DFT results

compound & symmetry & case & measured & functional & remark & result \\
\hline
orthorhombic Al$_{6}$Pd$_{4}$Nb$_{5}$Hf & Amm2 & - & - & PET-OMAD-S (machine-learned potential) & - & atomic volume 16.8 A^3/atom \\
hexagonal GaMg$_{2}$(0001) surface & P6$_{3}$/mmc & 14.4-Å-thick slab & - & r2SCAN+D4 & - & DOS within ~0.2 eV of E$_{F}$ 0.368 states/eV per atom \\
cubic WFr$_{2}$Br$_{6}$(111) surface & Fm-3m & 18.5-Å-thick slab & - & BEEF-vdW & - & DOS within ~0.2 eV of E$_{F}$ 1.638 states/eV per atom \\
AsOF & P21 & Se substituting for O, 25% Se & - & DFT (LDA) & - & theoretical largest energy gap near the Fermi level 2.690 eV; theoretical E$_{LUMO}$ − E$_{HOMO}$ 2.690 eV \\
orthorhombic HfSb$_{2}$ & Pnnm & - & volume 24.00 Å³/atom (diffraction) & DFT (PBEsol) & - & atomic volume 23.5 A^3/atom \\
monoclinic Al$_{4}$Ga$_{3}$InN$_{6}$P$_{2}$ & Cm & - & - & GW (G₀W₀@r2SCAN) & - & theoretical band gap 0.83 eV \\
monoclinic InAgTi(001) surface & C2/m & 9.6-Å-thick slab & - & BEEF-vdW & doubtful: it includes the strain energy of another functional's geometry & surface energy 1.01 J/m^2 \\
tetragonal Al$_{2}$Pd$_{5}$La & I4/mmm & - & - & DFT (PBEsol) & without LO-TO splitting & ω$_{max}$(Γ) 331 cm^-1 \\
tetragonal Al$_{4}$GaN$_{5}$(110) surface & I4/m & 4.6-Å-thick slab & - & DFT (r2SCAN) & - & theoretical band gap 1.89 eV \\
monoclinic AsSeCl & P2$_{1}$/m & - & - & r2SCAN+D3(BJ) & - & heat of formation -0.42 eV/atom \\
tetragonal AgPd$_{3}$Ti$_{2}$ & P4/mmm & neutral Pd vacancy (next to 4 Ag, 4 Pd and 4 Ti), pure-element reservoirs, 24-atom supercell & - & DFT (PBEsol) & - & defect formation energy 1.98 eV \\
baddeleyite-type TiO$_{2}$ & P2$_{1}$/c & Fe-on-Ti substitution, 1-in-16 replacement & undoped TiO2 (anatase, I41/amd): band gap 3.2 eV & hybrid DFT (HSE06) & - & theoretical largest energy gap near the Fermi level 2.036 eV; theoretical E$_{LUMO}$ − E$_{HOMO}$ 2.036 eV; total magnetic moment per cell 4 Bohr magnetons; maximum local spin moment 3.425 Bohr magnetons \\
Sr2YAsO6 & R-3 & - & - & DFT (r2SCAN) & - & theoretical largest energy gap near the Fermi level 4.569 eV; theoretical E$_{LUMO}$ − E$_{HOMO}$ 4.569 eV \\
rhombohedral CrLiSe$_{2}$(11-20) surface & R-3m & 3.7-Å-thick slab & - & hybrid DFT (HSE06) & - & net magnetization 0.75 Bohr magnetons per atom \\
monoclinic AlCu$_{12}$PtCo$_{2}$ & C2/m & neutral Al antisite on the Cu site (next to 1 Al, 3 Co and 8 Cu), pure-element reservoirs, 32-atom supercell & - & DFT (r2SCAN) & doubtful & defect formation energy -0.69 eV \\
trigonal Nb$_{2}$Ta$_{2}$CN & P3m1 & - & - & PET-MAD-S 1.6 (machine-learned potential) & - & compression modulus 228 GPa \\